Simulation summary

PBE predicts that Hf8Mo4CN3 (P-3m1) has a DOS near E$_F$ (about ±0.4 eV) of 0.868 states/eV per atom.

PBEsol predicts that cubic V$_4$GaS$_8$ ((110) in-plane biaxial strain of -0.8%) has a DOS near E$_F$ (about ±0.4 eV) of 0.528 states/eV per atom, a spin polarization P close to the Fermi level of 5.17 %, a maximum local spin moment of 1.029 Bohr magnetons, an E$_{strain}$ of 1.561 meV atom⁻¹ and a mean in-plane stress (negative in compression) of -1.296 GPa. In experiments on unstrained V4GaS8 (rhombohedral lacunar spinel, R3m), the ordered moment is 0.22 μB (for V, 1.5 K, powder neutron diffraction).

PBE predicts that Mo$_6$PtAl (P-4m2, tetragonal) (under uniaxial strain of -3% in the [100] direction) has a DOS near E$_F$ (about ±0.4 eV) of 0.723 states/eV per atom.

PBEsol predicts that FePdPt$_2$ (Pmmm, orthorhombic) (shear strain of +2.25% between the [010] and [100] directions) has a DOS near E$_F$ (about ±0.4 eV) of 1.006 states/eV per atom, a maximum local spin moment of 3.221 Bohr magnetons, an E$_{strain}$ of 2.696 meV atom⁻¹ and a τ$_{shear}$ of 2.723 GPa.

PBEsol predicts that NiCo2B (Pnma) (+2.25% biaxial strain in the (001) plane, other dimensions held) has a DOS near E$_F$ (about ±0.4 eV) of 1.046 states/eV per atom, a spin polarization P close to the Fermi level of -54.75 %, a maximum local spin moment of 1.192 Bohr magnetons, an E$_{strain}$ of 15.52 meV atom⁻¹ and a mean in-plane stress (negative in compression) of 11.60 GPa.

LDA gives Mn5Si3-type Nb$_5$Si$_3$ ((11-20) in-plane biaxial strain of -1%) (remark: doubtful: the average over energy may be far from the value at the Fermi level itself, and can even change the other way) a DOS near E$_F$ (about ±0.4 eV) of 0.691 states/eV per atom.

r2SCAN gives Mo$_5$B$_6$ (Cmmm, orthorhombic) (+3% equibiaxial strain in (001), other strain components zero) (remark: doubtful: the average over energy may be far from the value at the Fermi level itself, and can even change the other way) a DOS near E$_F$ (about ±0.4 eV) of 0.399 states/eV per atom.

optB86b-vdW gives Pb$_3$Ge$_7$C$_2$ (Cm, monoclinic) a DOS near E$_F$ (about ±0.4 eV) of 0.337 states/eV per atom.

PW91 gives Ta$_3$IrO$_8$ (P2/m, monoclinic) (remark: doubtful) a DOS near E$_F$ (about ±0.4 eV) of 0.332 states/eV per atom.

TPSS gives CoPt (P63/mmc) (no spin) a DOS near E$_F$ (about ±0.4 eV) of 2.207 states/eV per atom.

rev-vdW-DF2 predicts that VHfTaC$_3$ (P-3m1, trigonal) (+1.6% strain along [0001], no Poisson relaxation) has a DOS near E$_F$ (about ±0.4 eV) of 0.354 states/eV per atom.

PBE predicts that HfTi$_2$VO$_8$ (P2, monoclinic) (+2% strain along [010], no Poisson relaxation) (remark: doubtful) has a DOS near E$_F$ (about ±0.4 eV) of 0.263 states/eV per atom and a spin polarization P close to the Fermi level of 93.66 %.